Simulation summary

the study of a defect (r²SCAN, along one configuration coordinate) run on Li2O (Pnma), C on O's site finished: width of the defect's emission band at half its height, at 300 K = 0.73 eV, defect's Huang-Rhys factor = 15.5
DFT-r2SCAN run on hexagonal Hf2S (No. 194), no spin finished: formation energy = -1.17 eV/atom
DFT-r2SCAN run on tetragonal Na2SnBi (No. 123), element: Na finished: mean screening shift of Na 1s = 0.56 eV
DFT-r2SCAN run on monoclinic BaTi(AsO4)2 (No. 12), (101)-oriented surface finished: ionization potential = 7.41 eV
DFT-r2SCAN run on tetragonal ScZrSn (No. 129) finished: volume = 23.0 Å³/atom
DFT-r2SCAN run on Li2AuSn (F-43m) finished: volume = 17.0 Å³/atom [experiment: volume 16.68 Å³/atom (diffraction)]
DFT-r2SCAN run on orthorhombic MgB2C2 (No. 58) finished: bulk modulus = 147 GPa
r²SCANh run on triclinic Ga18O19(AsO4)5(NO3) (No. 1) finished: formation energy = -1.77 eV/atom
DD-r²SCANH with spin-orbit coupling run on rhombohedral NaTaN2 (No. 166) finished: calculated band gap = 2.34 eV
the study of a molecule's splitting in DFT (r²SCAN, on a path from the gas that only a learned potential relaxed) run on orthorhombic YMg5Pd6 (No. 65), (20-1)-oriented surface (remark: on (20−1)) finished: barrier to splitting gaseous H2S in r2SCAN = 0.00 eV
DFT-r2SCAN run on Ti4TaGe3 (P-31m) finished: bulk modulus = 149 GPa
r²SCAN+rVV10 run on rhombohedral MoF3 (No. 167), (11-26)-oriented surface finished: surface energy = 1.15 J/m2
DFT-r2SCAN run on Zr2TiN2 (C2/m) finished: bulk modulus = 203 GPa
DD-r²SCANH with spin-orbit coupling run on SrAs2O6 (P-31m) finished: excess of the least direct gap over the band gap by DD-r2SCANH = 0.26 eV
HSE06+D3 run on wurtzite CdSe (P63mc) finished: volume = 27.7 Å³/atom [experiment: volume 28.05 Å³/atom (diffraction)]
DFT-r2SCAN run on tetragonal Ba24TiSi7O40 (No. 119), (101)-oriented surface finished: surface energy = 0.98 J/m2